At the WC level, CdCu8 [I4/mmm] shows an electronic DOS in a window of about ±0.2 eV centered on the Fermi energy of 0.292 states/eV per atom.
At the SOGGA11 level, Co7Ni3 [C2/m] (remark: doubtful: it includes the strain energy of another functional's geometry) shows a formation energy of 0.05 eV/atom.
At the LDA level, KAgCl3 [R-3c] (-1.6% biaxial strain in the (0001) plane) shows an electronic DOS in a window of about ±0.2 eV centered on the Fermi energy of 0.268 states/eV per atom, an E_strain of 1.917 meV per atom and a mean biaxial stress (tension positive) of -0.813 GPa.
According to SevenNet-l3i5 (machine-learned potential), SbB4N5 [I-4] (remark: doubtful: the cell is unstable against strain in DFT) has a Voigt–Reuss–Hill shear modulus of 158.4 GPa, a Hill-averaged Young's modulus of 410.6 GPa, a stiffness matrix element C11 of 493.5 GPa, a stiffness matrix element C12 of 217.1 GPa, a stiffness matrix element C13 of 263.7 GPa and a stiffness matrix element C33 of 559.7 GPa.
According to r2SCAN, AsCuS [Pbcn] has a cell volume per atom of 19.3 Å³ per atom. Experiment gives AsCuS (Pnma) a volume of 19.37 Å³/atom (diffraction).
At the HSE06+D3(BJ) level, C46H26Br6N8O12 [P-1] (under 1.5 GPa) (remark: without LO-TO splitting) shows a highest optical phonon frequency at Γ of 3424 cm-1.
At the r2SCAN level, HgSe [P63/mmc] shows a reflectance R at λ = 589 nm of 26.61 %, a RI at 589 nm of 2.730, an extinction coefficient k at 589 nm of 0.983, a RI at 193 nm of 1.727 and an extinction coefficient k at 193 nm of 1.540. As measured, HgSe (F-43m) has a refractive index of 3.46 (at 589 nm).
According to HSE06, Ag2Cl6LuNa [R3] (under 6 GPa) (remark: doubtful) has an orientationally averaged effective hole mass (harmonic average) of 3.053 mₑ.
At the r2SCAN level, CaO3Sb [R-3] shows a photon energy at which the absorption coefficient reaches 10 μm⁻¹ of 2.478 eV, a reflectance R at λ = 589 nm of 20.31 %, a RI at 589 nm of 2.641, an extinction coefficient k at 589 nm of 0.000, a RI at 193 nm of 2.011 and an extinction coefficient k at 193 nm of 1.078.
At the PET-OMat-S+D3(BJ) (machine-learned potential) level, wurtzite HgTe shows a cell volume per atom of 35.2 Å³ per atom. Experiment gives HgTe (F-43m) a volume of 34.01 Å³/atom (diffraction).
At the HISS level, Al3Cr [I4/mmm] (remark: not the ground state) shows an electronic DOS in a window of about ±0.2 eV centered on the Fermi energy of 0.313 states/eV per atom, a degree of spin polarisation around EF of -4.97 % and a largest atomic spin magnetic moment of 3.574 μ_B.
According to optB88-vdW, Ir2NbO8V [Cmm2] has a calculated smallest direct gap of 0.460 eV.